| Formula | Space group | System | experiment | Functional | Remark | Result |
|---|---|---|---|---|---|---|
| TaSr<sub>2</sub>NO<sub>3</sub> | Immm, #71 | under 6 GPa | - | HSE | - | lattice parameter a 3.957 Å; b lattice parameter 4.007 Å; length of lattice vector c 12.48 Å; density 7.021 g cm⁻³; mean nearest-neighbour distance 2.115 Å; shortest Sr–neighbor distance in the first coordination shell 2.406 Å |
| Hf3Ta2N5 | C2/m | +3.6% biaxial strain in the (001) plane | - | r²SCAN | - | lattice parameter a 10.98 Å; b lattice parameter 3.269 Å; length of lattice vector c 7.579 Å; density 13.68 g cm⁻³; mean nearest-neighbour distance 2.206 Å; shortest Ta–neighbor distance in the first coordination shell 2.212 Å |
| Ti4V2Ge5 | Ibam | - | - | r²SCAN | - | lattice parameter a 7.858 Å; b lattice parameter 16.62 Å; length of lattice vector c 5.078 Å; density 6.576 g cm⁻³; mean nearest-neighbour distance 2.526 Å |
| Ti<sub>3</sub>La<sub>4</sub>O<sub>12</sub> | R-3, #148 | - | a = 5.561, c = 26.24 Å (neutron powder diffraction refinement) | HSE | - | lattice parameter a 5.545 Å; length of lattice vector c 26.16 Å; density 6.373 g cm⁻³; mean nearest-neighbour distance 2.012 Å; shortest O–neighbor distance in the first coordination shell 1.857 Å; largest O–ligand distance in the first coordination shell 2.094 Å |
| ordered W<sub>0.5</sub>Mo<sub>0.5</sub>Ge<sub>0.5</sub>Si<sub>1.5</sub> | P4mm, #99 | (001) biaxial strain, ε = +0.75% | - | r²SCAN | - | lattice parameter a 3.260 Å; length of lattice vector c 7.894 Å; density 8.644 g cm⁻³; mean nearest-neighbour distance 2.587 Å; shortest Ge–neighbor distance in the first coordination shell 2.612 Å; largest Ge–ligand distance in the first coordination shell 2.704 Å |
| Mo<sub>3</sub>TaSe<sub>8</sub> | Imm2, #44 | - | - | r2SCAN+rVV10 | - | lattice parameter a 3.350 Å; b lattice parameter 25.94 Å; length of lattice vector c 5.810 Å; density 7.238 g cm⁻³; mean nearest-neighbour distance 2.542 Å |
| RhSnTe | P21/c | +1.5% biaxial strain in the (010) plane | - | HSE | - | lattice parameter a 6.776 Å; b lattice parameter 6.553 Å; length of lattice vector c 6.868 Å; density 8.560 g cm⁻³; mean nearest-neighbour distance 2.628 Å; shortest Te–neighbor distance in the first coordination shell 2.679 Å |
| Cu<sub>2</sub>AgCo<sub>2</sub> | I4mm, #107 | - | - | GGA-PBEsol | - | lattice parameter a 2.629 Å; length of lattice vector c 17.49 Å; density 9.691 g cm⁻³; mean nearest-neighbour distance 2.459 Å |
| TaNbVO<sub>6</sub> | P4<sub>2</sub>nm, #102 | alternating spin-up and spin-down (001) planes | - | r²SCAN | - | lattice parameter a 4.776 Å; length of lattice vector c 9.085 Å; density 6.745 g cm⁻³; mean nearest-neighbour distance 1.995 Å |
| AlGaInScAs<sub>4</sub> | Pm, #6 | - | - | r²SCAN | - | lattice parameter a 7.289 Å; b lattice parameter 4.137 Å; length of lattice vector c 7.294 Å; density 4.511 g cm⁻³; mean nearest-neighbour distance 2.512 Å; conventional-cell β 111.5 deg |
| Te2O2SeS | Pm | -2% biaxial strain in the (001) plane | - | HSE06+D3 | - | lattice parameter a 4.326 Å; b lattice parameter 3.520 Å; length of lattice vector c 7.971 Å; density 5.492 g cm⁻³; mean nearest-neighbour distance 2.121 Å; shortest S–neighbor distance in the first coordination shell 2.474 Å |
| CdPrCsSe<sub>3</sub> | Cmcm, #63 | (001) biaxial strain, ε = -1% | CdPrCsSe3 (Cmcm): a = 4.356, b = 15.747, c = 11.348 Å (153 K, diffraction, on the paper's own axes); unstrained CdPrCsSe3 (orthorhombic, Cmcm): density = 5.318 g/cm³ (153 K, calculated from X-ray cell) | GGA-PBEsol | - | lattice parameter a 4.293 Å; b lattice parameter 15.62 Å; length of lattice vector c 11.24 Å; density 5.492 g cm⁻³; mean nearest-neighbour distance 2.823 Å; shortest Se–neighbor distance in the first coordination shell 2.593 Å |
| VBaCl<sub>6</sub> | R-3, #148 | parallel spins | - | GGA-PBEsol | - | lattice parameter a 8.999 Å; length of lattice vector c 8.019 Å; density 3.552 g cm⁻³; mean nearest-neighbour distance 2.409 Å |
| AgLa<sub>4</sub>Mg<sub>3</sub> | P4/mmm, #123 | - | - | r²SCAN | - | lattice parameter a 3.949 Å; length of lattice vector c 15.58 Å; density 5.035 g cm⁻³; mean nearest-neighbour distance 3.379 Å |
| TaBiBa<sub>2</sub>O<sub>6</sub> | Pmm2, #25 | - | - | GGA-PBEsol | - | lattice parameter a 4.050 Å; b lattice parameter 7.961 Å; length of lattice vector c 5.386 Å; density 7.273 g cm⁻³; mean nearest-neighbour distance 2.124 Å; shortest Bi–neighbor distance in the first coordination shell 2.203 Å |
| CuLiPb<sub>2</sub>S<sub>2</sub>F<sub>2</sub> | P-4m2, #115 | (001) biaxial strain, ε = -3.6% | - | HSE | - | lattice parameter a 3.830 Å; length of lattice vector c 9.136 Å; density 7.273 g cm⁻³; mean nearest-neighbour distance 2.446 Å; shortest F–neighbor distance in the first coordination shell 2.499 Å; largest F–ligand distance in the first coordination shell 2.708 Å |
| Sn<sub>2</sub>Ag<sub>5</sub> | P-1, #2 | (010) biaxial strain, ε = -1.6% | - | r²SCAN | - | lattice parameter a 5.047 Å; b lattice parameter 5.276 Å; length of lattice vector c 5.344 Å; density 9.551 g cm⁻³; mean nearest-neighbour distance 2.873 Å; shortest Ag–neighbor distance in the first coordination shell 2.823 Å |
| Ag<sub>2</sub>BaSiSe<sub>2</sub>Te<sub>2</sub> | Fmm2, #42 | - | - | HSE | - | lattice parameter a 10.16 Å; b lattice parameter 10.70 Å; length of lattice vector c 8.652 Å; density 5.608 g cm⁻³; mean nearest-neighbour distance 2.606 Å |
| Pb<sub>2</sub>SiC | R3m, #160 | - | - | r²SCAN | - | lattice parameter a 3.388 Å; length of lattice vector c 52.59 Å; density 8.662 g cm⁻³; mean nearest-neighbour distance 2.380 Å; shortest Si–neighbor distance in the first coordination shell 1.772 Å; largest Si–ligand distance in the first coordination shell 2.012 Å |
| Cu<sub>2</sub>Ni<sub>5</sub>V | I4/mmm, #139 | - | - | r²SCAN | - | lattice parameter a 3.556 Å; length of lattice vector c 13.79 Å; density 8.975 g cm⁻³; mean nearest-neighbour distance 2.460 Å; shortest Ni–neighbor distance in the first coordination shell 2.451 Å; largest Ni–ligand distance in the first coordination shell 2.518 Å |
| GaI2 | Cm | - | - | r2SCAN+rVV10 | doubtful: two programs disagree under rev-vdW-DF2 | lattice parameter a 8.333 Å |
| Sc3CoIn | P63/mmc | - | - | r²SCAN | - | lattice parameter a 6.898 Å; length of lattice vector c 5.094 Å; density 4.882 g cm⁻³; mean nearest-neighbour distance 2.610 Å |
| TiMo4 | C2/m | - | - | r²SCAN | - | lattice parameter a 12.89 Å; b lattice parameter 4.427 Å; length of lattice vector c 2.776 Å; density 9.143 g cm⁻³; mean nearest-neighbour distance 2.694 Å; conventional-cell β 98.02 deg |
| Sc9Al3N2 | P-3m1 | at 8 GPa | - | r²SCAN | - | lattice parameter a 6.105 Å; length of lattice vector c 7.489 Å; density 3.528 g cm⁻³; mean nearest-neighbour distance 2.341 Å; shortest Al–neighbor distance in the first coordination shell 3.047 Å; largest Al–ligand distance in the first coordination shell 3.066 Å |
| SnHgS | P3m1, #156 | - | - | r²SCAN | - | lattice parameter a 4.100 Å; density 7.058 g cm⁻³; mean nearest-neighbour distance 2.858 Å |
| ordered ScTe<sub>0.5</sub>Se<sub>0.5</sub> | R3m, #160 | R3m-type order, 40% pairs of dissimilar atoms | - | r²SCAN | - | lattice parameter a 3.903 Å; length of lattice vector c 20.70 Å; density 5.407 g cm⁻³; mean nearest-neighbour distance 2.765 Å |
| Pd<sub>8</sub>Fe | I4/mmm, #139 | alternating spin-up and spin-down (001) planes | - | r²SCAN | - | lattice parameter a 8.281 Å; length of lattice vector c 3.864 Å; density 11.37 g cm⁻³; mean nearest-neighbour distance 2.715 Å |
| Ga3Al4P6As | R3m | - | - | HSE | - | lattice parameter a 3.881 Å; length of lattice vector c 66.52 Å; density 3.318 g cm⁻³; mean nearest-neighbour distance 2.369 Å; shortest As–neighbor distance in the first coordination shell 2.405 Å; largest As–ligand distance in the first coordination shell 2.448 Å |
| In<sub>2</sub>Ir | Fddd, #70 | uniaxially strained by -1.5% along [100] | - | r²SCAN | - | lattice parameter a 5.279 Å; b lattice parameter 9.955 Å; length of lattice vector c 18.15 Å; density 11.75 g cm⁻³; mean nearest-neighbour distance 2.724 Å; shortest In–neighbor distance in the first coordination shell 2.703 Å |
| VCrFe4Pt18 | I4/mmm | - | - | GGA-PBEsol | not the ground state | lattice parameter a 5.460 Å; length of lattice vector c 23.18 Å; density 18.45 g cm⁻³; mean nearest-neighbour distance 2.723 Å; shortest Pt–neighbor distance in the first coordination shell 2.719 Å; largest Pt–ligand distance in the first coordination shell 2.751 Å |
| MoY<sub>3</sub>O<sub>6</sub> | R-3, #148 | - | - | GGA-PBEsol | doubtful: a missing or small moment may come from starting with too little spin, or none | lattice parameter a 9.742 Å; length of lattice vector c 9.410 Å; density 5.908 g cm⁻³; mean nearest-neighbour distance 2.114 Å |
| Al<sub>6</sub>Ga<sub>2</sub>Mn | P-62m, #189 | uniaxially strained by -2% along [0001] | - | r²SCAN | - | lattice parameter a 7.142 Å; length of lattice vector c 3.096 Å; density 4.325 g cm⁻³; mean nearest-neighbour distance 2.531 Å; shortest Ga–neighbor distance in the first coordination shell 2.669 Å; largest Ga–ligand distance in the first coordination shell 2.766 Å |